Simulation summary

crystal	symmetry	case	method	remark	volume [Å³ per atom]	experiment
beta-Bi2O3	-	-	PBEsol	-	17	volume 16.91 Å³/atom (diffraction)
Ta8Nb3	No. 12	P = 4.5 GPa	CHGNet 0.3.0 (machine-learned potential)	-	18	-
MgCuZn2Se4	No. 121	[100] axis strained uniaxially by -1%	r2SCAN	-	23	-
La2Pt3Zn3	Amm2	-	MACE-MPA-0 (machine-learned potential)	-	21	-
MnGe	No. 221	-	SCAN	-	16	-
C2H3AuClN	No. 11	P = 0.5 GPa	SevenNet-l3i5+D3(BJ) (machine-learned potential)	-	13	-
scheelite GdAsO4	-	-	MACE-MPA-0+D3(BJ) (machine-learned potential)	-	12	-
AsInS2	No. 160	-	PET-OMAD-S (machine-learned potential)	doubtful: it relaxed to a cell whose proportions differ from the given one's by over 8%	21	-
SrSe2	Pnnm	-	PET-OMAD-S (machine-learned potential)	-	32	-
galena (PbS)	Fm-3m	-	rSCAN	-	27	volume 26.06 Å³/atom (250 K, diffraction)
AgAuGa2Te8	P-1	-	MACE-MPA-0 (machine-learned potential)	-	28	-
K2HgSiTe4	P42/mcm	P-42m order with 0% unlike pairs	r2SCAN	-	32	-
YSb2O4Cl	P4/mmm	-	N12	-	15	-
PbZrN2	R-3m	-	r2SCAN+SOC	-	15	-
CaTiCl6	No. 166	-	PET-MAD-S 1.6 (machine-learned potential)	-	35	-
NiCo6Al	No. 123	-	MACE-MPA-0 (machine-learned potential)	-	11	-